When CsBiCoO4 [P6_3] is calculated with r²SCAN+U, the volume per atom is 21 A^3/atom. We ran HSE06 hybrid DFT on 3R-molybdenum ditelluride and found that its calculated minimum direct band gap is 1.48 eV. Measurements on MoTe2 (P63/mmc) find a smallest direct gap of 1.06 eV (roughly, as the A exciton's energy, at an unstated temperature, by spectroscopic ellipsometry, on exfoliated multilayer flakes). We ran HSE06 hybrid DFT on Rb2SeF6 [Fm-3m] and found that its calculated minimum direct band gap is 5.76 eV. We ran r2SCAN meta-GGA on TmAg4Zn [R3m] and found that its crystallographic density Dx is 10.07 g/cm³ and its DOS(EF) is 0.376 per eV per atom. We ran HSE06 hybrid DFT on AgCd2GaTe4 [I-42m] and found that its calculated minimum direct band gap is 1.34 eV and its crystallographic density Dx is 5.72 g/cm³. We ran r²SCAN+rVV10 on Cs2NaLuCl6 [R-3m] and found that its volume per atom is 30 A^3/atom. We ran HSE06 with spin-orbit coupling on BaAl4Te7 [Pmn2_1] and found that its HSE06 direct–fundamental gap difference including SOC is 0.00 eV and its HSE06 band gap reduction due to spin-orbit coupling is 0.19 eV. When KY2CuSe4 [Cmcm] is calculated with r²SCAN+rVV10, the energy cost of selenium loss to the elemental solid is 0.85 eV per Se atom and the first-stage gravimetric selenium release capacity is 6.6 %.